{"formula": "β-vanadyl sulfate", "sg": "Pnma, no. 62", "xc": "r²SCAN+U", "atomic volume [Å3/atom]": 12, "measured": "volume 11.72 Å³/atom (diffraction)"}
{"formula": "Ti4GeN2", "sg": "Cmcm", "xc": "isotropic Eliashberg theory in PBEsol", "superconducting Tc within the isotropic approximation to Eliashberg theory [K]": 0.0}
{"formula": "Rb2ZrTe3", "sg": "P21/c", "xc": "derived from AMSET without the carriers' screening of phonons (r²SCAN's bands fitted to HSE06's, with spin-orbit coupling), and from the phonons' Boltzmann equation (r²SCAN+rVV10)", "dimensionless figure of merit at 600 K, optimised over electron concentration, with the phonon thermal conductivity scaled from 300 K": 0.73}
{"formula": "(100) MgZn2S3 surface", "sg": "Cmc21, no. 36", "xc": "r²SCAN", "surface energy [J/m2]": 0.5}
{"formula": "Ca2LaAgF8", "sg": "P4/mmm, no. 123", "xc": "r²SCAN", "atomic volume [Å3/atom]": 15}
{"formula": "strontium triarsenide", "sg": "C2/m, no. 12", "xc": "r²SCAN", "magnetic moment [μ_B/atom]": 0.0}
{"formula": "Ba3BiRuIrO9", "sg": "Cc", "xc": "r²SCAN", "crystal density [g/cc]": 7.78, "decomposition energy (negative if stable) [meV per atom]": 11, "cohesive energy (E_coh) [eV atom⁻¹]": 5.12}
{"formula": "HfGe", "sg": "Pnma, no. 62", "xc": "HSE06, intrinsic part, bands filled at 300 K", "spin Hall conductivity (HSE06) [ħ/e S/cm]": -1327, "σSH (HSE06, spin ∥ spin current) [ħ/e S/cm]": 192}